First-principles data

Formula & Symmetry & Case & experiment & Functional & Result \\
\hline
galena (PbS) & Fm-3m & (110) surface, 12.5 Å film & bulk PbS (Fm-3m): band gap 0.41 eV (direct) & hybrid DFT (HSE06) & calculated band gap Eg 1.60 eV \\
monoclinic Ba₂Bi₂O₂Se₃ & C2/m, no. 12 & - & - & DFT (PBEsol) & minimum interatomic distance 2.099 Å \\
Zr5ScGaTe2 & Amm2 & - & - & PET-OMat-S (machine-learned potential) & shear modulus (VRH average) 48.48 GPa; Hill-averaged Young's modulus 125.4 GPa; max. Γ phonon freq. (computed cell) 269.9 cm^-1; mixing energy relative to Sc₆GaTe₂ and Zr₆GaTe₂ in the P6̄2m structure 2.278 meV per atom; isotropic Poisson ratio (VRH) 0.293; longitudinal wave velocity of the polycrystalline aggregate 4.882 km/s \\
rhombohedral GaBSb₂ & R3m, no. 160 & (112̄0)-oriented surface, 6.0 Å thick layer & - & DFT (PBEsol) & work function Φ 4.07 eV \\
orthorhombic AgCuAs₂S₂ & Pmn2₁, no. 31 & (100)-oriented surface, 7.8 Å thick layer & - & DFT (PBE) & VBM depth below vacuum 5.07 eV \\
monoclinic NiPt₃GeSi₃ & Pm, no. 6 & - & - & DFT (PBE) & density 11.11 g/cm^3; average nearest-neighbor distance 2.421 Å; lattice constant a 5.545 Å; cell length b 3.596 Å; lattice parameter c 6.005 Å; angle β between the conventional lattice vectors a and c 90.56 deg \\
monoclinic Nb₂S₅ & C2, no. 5 & (100)-oriented surface, 11.7 Å thick layer & - & DFT (PBE) & electron affinity χ 5.59 eV \\
lithium niobate-type ZnGeO₃ & - & (112̄0)-oriented surface, 5.0 Å thick layer & - & DFT (PBEsol) & average nearest-neighbor distance 1.869 Å; film thickness t from the outermost nuclear positions 4.400 Å; minimum interatomic distance 1.776 Å \\
Sb2SeTe2 & R3m & - & Sb2SeTe2 (R-3m): volume 30.32 Å³/atom (302 K, diffraction) & PBE+D3(BJ) & average volume per atom 29.4 Å³/atom \\
cubic Ta₂NbIr & Fm3̄m, no. 225 & neutral iridium vacancy (V_Ir), supercell of 32 atoms & - & DFT (LDA) & DOS within ~0.4 eV of EF 0.555 states/eV per atom \\
HfO2 & P42/nmc & (100) surface, 3.6 Å film & - & DFT (PBEsol) & surface energy per unit area 1.03 J m⁻² \\
Ba3GeO5 & I4/mcm & - & - & rigid-ion Morse (force field) & average volume per atom 17.6 Å³/atom \\